DFT results

## SiH [#164]
rev-vdW-DF2 results
mean atomic volume: 16.2 Å³/atom
lab value: volume 17.15 Å³/atom (diffraction)

## Ag3Sb3Bi2 [#6], at 1.5 GPa
PBEsol results
mean atomic volume: 23.9 Å³/atom

## InGa2As2Sb [#156], (0001) plane strained biaxially by +3%
PBEsol results
mean atomic volume: 27.7 Å³/atom

## KHgSb [#194], -1.5% [1-100] uniaxial strain
PBEsol results
mean atomic volume: 33.6 Å³/atom

## cubic PbTiO3 [Pm-3m]
optB88-vdW results
mean atomic volume: 12.5 Å³/atom
lab value: PbTiO3 (P4mm): volume 12.67 Å³/atom (158 K, diffraction)

## TaNbCo6 [#187]
PBE results
mean atomic volume: 12.0 Å³/atom

## ilmenite-type MgSnO3 [R-3], at 3 GPa
PBEsol results
mean atomic volume: 11.1 Å³/atom

## InAlPAs [Pmm2]
PET-MAD-S 1.6 (machine-learned potential) results
mean atomic volume: 24.2 Å³/atom

## Y2GaSn2As [#38]
PET-OMAD-S (machine-learned potential) results
mean atomic volume: 23.0 Å³/atom

## CdSiO3 [#12], (100) plane strained biaxially by -1.5%
PBE results
mean atomic volume: 12.5 Å³/atom
lab value: unstrained CdSiO3 (P21/c): volume 12.62 Å³/atom (293 K, diffraction)

## fcc Ag
r2SCAN results
mean atomic volume: 17.3 Å³/atom
lab value: volume 17.06 Å³/atom (diffraction)

## Th2CeO6 [#71], +1.6% [001] uniaxial strain
PBEsol results
mean atomic volume: 14.0 Å³/atom

## MgCdZnO3 [#8], at 8 GPa
PBEsol results
mean atomic volume: 12.4 Å³/atom

## Sc2AlY3N6 [P2/m]
PET-OMat-S (machine-learned potential) results
mean atomic volume: 12.7 Å³/atom

## cubic perovskite BaTiO3, +1% [001] uniaxial strain
PBE results
mean atomic volume: 13.1 Å³/atom
lab value: unstrained BaTiO3 (Pm-3m): volume 13.61 Å³/atom (diffraction)

## Sr2NbTiO6 [I4/m]
r2SCAN results
mean atomic volume: 12.5 Å³/atom